When Sc2TaNbO8 in P-1 is calculated with DFT-r2SCAN, the mean electron mass is 0.73 electron masses.

We ran SCAN on Sc6Sb2PS3 in C2/m and found that its density of states within about 0.4 eV of the Fermi level is 0.409 states/eV per atom.

We ran SevenNet-0 (machine-learned potential) on Ca2MgNSb in P4/mmm and found that its elastic constant C44 is 42.55 GPa, its Poisson's ratio (Hill average) is 0.283, its longitudinal speed of sound in a polycrystal is 5.531 km/s, its transverse speed of sound in a polycrystal is 3.044 km/s and its elastic Debye temperature is 366.2 K.

When BaCaZnAs2 in Cmc21 is calculated with DFT-PBEsol, the lowest optical phonon at the zone centre (negative if imaginary) is 63.10 cm⁻¹.

When rhombohedral BiAlO3 in R3c (+2.4% biaxial strain in the (11-20) plane) is calculated with DFT-r2SCAN, the lowest optical phonon at the zone centre (negative if imaginary) is 56.71 cm⁻¹, the mean electronic relative permittivity is 5.217 and the long-wavelength refractive index (mean over directions) is 2.284.

When CaAg5In in I-4m2 is calculated with DFT-r2SCAN, the volume is 20.2 Å³ per atom.

We ran DFT-r2SCAN on MgZnSe2 in P-4m2 and found that its mean lattice thermal conductivity at 300 K is 15.69 W/(m K), its lattice thermal conductivity across the c axis at 300 K is 16.36 W/(m K), its lattice thermal conductivity along the c axis at 300 K is 14.34 W/(m K) and its mean lattice thermal conductivity at 300 K with a single isotope of each element is 16.77 W/(m K).

We ran PET-OMat-S (machine-learned potential) on SrMgCo2Si2 in P-3m1 and found that its bulk modulus is 78 GPa.

We ran rVV10 on Zn2P2Se5S in P1 and found that its computed band gap is 0.97 eV.

When La2AgIn3 in P3m1 is calculated with DFT-r2SCAN, the volume is 27.9 Å³ per atom.

When 1T-SnSe2 in P-3m1 (at 4 GPa) is calculated with r2SCAN+D3(BJ), the volume is 23.8 Å³ per atom. When SnSe2 (P-3m1) at ambient pressure is measured, the volume is 25.74 Å³/atom (diffraction).

We ran DFT-r2SCAN on Na2YSbTe4 in P2/m (on the lattice of Na2LaSbTe4) and found that its lowest optical phonon at the zone centre (negative if imaginary) is 21.82 cm⁻¹, its mean electronic relative permittivity is 9.374 and its long-wavelength refractive index (mean over directions) is 3.062.

When TeO3 in R-3c ((0001) in-plane biaxial strain of -3%, no out-of-plane cell relaxation) is calculated with DFT-HSE06, the computed band gap is 3.40 eV. In experiments on unstrained TeO3 (VF3-type rhombohedral (phase I, beta-TeO3), R-3c), the band gap is 3.25 eV (powder).

When Cu2O in Fm-3m is calculated with DFT (LDA), the density of states within about 0.2 eV of the Fermi level is 1.247 states/eV per atom and the mean Fermi velocity is 1.169 10⁵ m/s.

When chalcopyrite MgSiN2 (5 GPa) is calculated with DFT-HSE06, the computed band gap is 4.83 eV. As measured, MgSiN2 (Pna21) at ambient pressure has a band gap of 5.6 eV (X-ray emission and absorption).

We ran DFT-PBEsol on CuCNTe in R3m and found that its hole mass (harmonic mean over directions) is 0.316 m_e, its shear modulus (Hill average) is 14.12 GPa, its Young's modulus (Hill average) is 38.13 GPa, its elastic constant C11 is 51.96 GPa and its elastic constant C12 is 27.96 GPa.

We ran PET-OMAD-S (machine-learned potential) on ZrTiN2 in P-6m2 and found that its energy of formation is -1.85 eV per atom.

We ran DFT-r2SCAN on ReRh2Al3 in P4/mmm and found that its lattice constant a is 2.979 Å, its lattice constant c is 9.124 Å, its density is 9.698 g/cm³, its mean distance to the nearest neighbour is 2.590 Å and its mean distance from Re to its 8 nearest neighbours is 2.625 Å.

We ran PET-MAD-S 1.6 (machine-learned potential) on K4GaBr5 in I4 and found that its bulk modulus is 14 GPa.

We ran r2SCAN+D3(BJ)-ATM on beta-Sn in I41/amd (under biaxial strain of -1.2% in the (100) plane) and found that its volume is 26.8 Å³ per atom. Experiment gives unstrained Sn (I41/amd) a volume of 27.05 Å³/atom (diffraction).

We ran RS-DDH on Cd2MgBeS2Se2 in Pm and found that its computed band gap is 3.11 eV.

We ran DFT-HSE06 on spinel Fe2PbO4 (remark: not the ground state; without LO-TO splitting) and found that its top optical phonon is 641 cm⁻¹.

When MoNiCu2 in P4mm is calculated with PET-OMat-S (machine-learned potential), the bulk modulus is 177 GPa.

We ran MEAM (force field) on Si5C in P3m1 (4 GPa) (remark: without LO-TO splitting) and found that its top optical phonon is 848 cm⁻¹.

We ran DFT-r2SCAN on Pt6CdAg3 in Pm (under biaxial strain of +0.75% in the (010) plane) and found that its lowest optical phonon at the zone centre (negative if imaginary) is 33.36 cm⁻¹.

When Mo2Si3C5 in R3m ((0001) in-plane biaxial strain of +2%, no out-of-plane cell relaxation) is calculated with DFT-HSE06, the density of states within about 0.2 eV of the Fermi level is 0.249 states/eV per atom, the energy relative to the unstrained cell is 14.60 meV/atom and the mean in-plane stress, positive in tension is 10.21 GPa.

We ran r2SCAN+D4 on Al5P2As3 in I-4m2 and found that its energy of formation is -0.66 eV per atom.

We ran DFT-HSE06 on Cs2TeO4 in I4/mmm and found that its computed band gap is 2.81 eV.

We ran mBEEF on Ga3NPSb in P3m1 (2 GPa) and found that its computed band gap is 0.00 eV.

When MgS in P42/mnm is calculated with PET-MAD-S 1.6+D3(BJ) (machine-learned potential), the volume is 23.3 Å³ per atom. Measurements on MgS (Fm-3m) find a volume of 17.61 Å³/atom (diffraction).

We ran DFT-r2SCAN on tetragonal GeO2 ([110] axis strained uniaxially by +1%) and found that its lattice constant a is 4.436 Å, its lattice constant c is 2.861 Å, its density is 6.175 g/cm³, its mean distance to the nearest neighbour is 1.876 Å, its shortest distance from Ge to its first shell of neighbours is 1.873 Å and its longest distance from Ge to its first shell of neighbours is 1.931 Å. In the lab, unstrained GeO2 (rutile, P42/mnm) shows a = 4.395, c = 2.859 Å. In the lab, unstrained GeO2 (α, tetragonal, P42/mnm) shows a density of 6.239 g/cm³ (293 K).

When La2Rh4NiPdB2 in I4/mmm ([001] axis strained uniaxially by -1.5%) is calculated with DFT-r2SCAN, the lattice constant a is 6.058 Å, the lattice constant c is 8.274 Å, the density is 9.581 g/cm³, the mean distance to the nearest neighbour is 2.262 Å, the shortest distance from Ni to its first shell of neighbours is 1.976 Å and the longest distance from Ni to its first shell of neighbours is 1.976 Å.